{"formula": "C2GaNb4P", "sg": "P-6m2", "xc": "optPBE-vdW", "R at 589 nm [%]": 52.02, "index of refraction at 589 nm": 3.843, "optical constant k at λ = 589 nm": 2.930, "index of refraction at 193 nm": 2.034, "optical constant k at λ = 193 nm": 2.661}
{"formula": "RuSc4", "sg": "R-3m", "xc": "r2SCAN meta-GGA", "ρ_calc [g/cc]": 4.456, "mean distance to the closest neighbouring atom [Å]": 2.694, "unit cell dimension a [Å]": 4.936, "lattice parameter c [Å]": 14.88, "mean first-shell distance ⟨R⟩ for the Sc site [Å]": 3.124}
{"formula": "GdPdSn2", "sg": "P4/nmm", "xc": "PET-OMat-S (machine-learned potential)", "enthalpy of formation [eV atom⁻¹]": -0.7}
{"formula": "ditungsten trinitride (W2N3)", "sg": "P63/mmc", "case": "P = 4.5 GPa", "xc": "vdW-DF3-opt1", "electronic density of states near the Fermi level (within about 0.2 eV) [states/eV per atom]": 0.394}
{"formula": "Cu4W", "sg": "R-3m", "xc": "DFT (PBEsol)", "compression modulus [GPa]": 187}
{"formula": "NiSn4", "sg": "P3121", "xc": "r2SCAN meta-GGA", "electronic density of states near the Fermi level (within about 0.4 eV) [states/eV per atom]": 0.423}
{"formula": "B1 zinc(II) sulfide", "xc": "MACE-MPA-0 (machine-learned potential)", "atomic volume [A^3/atom]": 17, "expt.": "ZnS (10-layer polytype, P63mc): volume 19.76 Å³/atom (diffraction)"}
{"formula": "BaRhSi", "sg": "P213", "case": "-3% biaxial strain in the (110) plane, other dimensions held", "xc": "rMS-RPBEl", "electronic density of states near the Fermi level (within about 0.4 eV) [states/eV per atom]": 0.680}
{"formula": "MoO6W", "sg": "P3m1", "case": "P3m1 ordering, 33% unlike pairs", "xc": "HSE06 hybrid DFT", "enthalpy of formation [eV atom⁻¹]": -2.0}
{"formula": "Ga2GeIr4SiSr4", "sg": "I4mm", "case": "ε_[100] = +2.4%, uniaxial", "xc": "TM", "electronic density of states near the Fermi level (within about 0.4 eV) [states/eV per atom]": 0.488}
{"formula": "Nb5Sn2V", "sg": "P-4m2", "case": "biaxially strained by -0.8% in the (100) plane", "xc": "PET-OMat-S (machine-learned potential)", "atomic volume [A^3/atom]": 18}
{"formula": "STe2Zn3", "sg": "C222", "case": "biaxially strained by -1.5% in the (001) plane", "xc": "HSE06 hybrid DFT", "atomic volume [A^3/atom]": 23}
{"formula": "CdPb4Te2Se3", "sg": "Cm", "xc": "PET-OMat-S (machine-learned potential)", "enthalpy of formation [eV atom⁻¹]": -0.5}
{"formula": "O8PbZn7", "sg": "P3m1", "xc": "MS0", "direction-averaged hole mass m_h (harmonic mean) [m_0]": 2.616}
{"formula": "Zn4Pd6SnPb", "sg": "C2/m", "xc": "HSE06 hybrid DFT", "atomic volume [A^3/atom]": 16}
{"formula": "ferroelectric perovskite cadmium metatitanate", "sg": "Pna21", "case": "biaxially strained by -2.25% in the (010) plane", "xc": "r2SCAN+rVV10", "E_strained − E_unstrained [meV atom⁻¹]": 13.53, "half-trace of the in-plane stress tensor (compression negative) [GPa]": -8.819}
{"formula": "CoPd5", "sg": "P-6m2", "case": "+1.6% biaxial strain in (0001), no Poisson relaxation", "xc": "vdW-DF", "electronic density of states near the Fermi level (within about 0.2 eV) [states/eV per atom]": 1.478, "spin polarisation in the vicinity of the Fermi level [%]": -37.24, "maximum spin magnetic moment on a single atom [Bohr magnetons]": 2.004}
{"formula": "Au3B2Yb", "sg": "P6/mmm", "case": "with the lattice vectors of YbRh3B2", "xc": "MS2", "electronic density of states near the Fermi level (within about 0.2 eV) [states/eV per atom]": 0.366}
{"formula": "In4As3Sb", "sg": "P-4m2", "xc": "PET-OMAD-S (machine-learned potential)", "compression modulus [GPa]": 49}
{"formula": "Br2ISc", "sg": "C2/m", "case": "biaxially strained by -2.4% in the (001) plane", "xc": "PET-MAD-S 1.6+D3(BJ) (machine-learned potential)", "E_strained − E_unstrained [meV atom⁻¹]": 6.192, "half-trace of the in-plane stress tensor (compression negative) [GPa]": -1.301}
{"formula": "Co2CrGaO6", "sg": "R3", "xc": "HSE12s", "maximum spin magnetic moment on a single atom [Bohr magnetons]": 2.864, "median ħω of optical transitions [eV]": 5.946}
{"formula": "Y2AuMg", "sg": "Fm-3m", "case": "-1% biaxial strain in the (111) plane", "xc": "r2SCAN meta-GGA", "computed bandgap [eV]": 0.0}
{"formula": "AlAs3Ga3P", "sg": "Pmm2", "case": "ε_[100] = -3%, uniaxial", "xc": "SCAN", "atomic volume [A^3/atom]": 22}
{"formula": "Ba2AgAuTe2F2", "sg": "P-4m2", "xc": "HSE06 hybrid DFT", "average electron effective mass [m_0]": 0.28}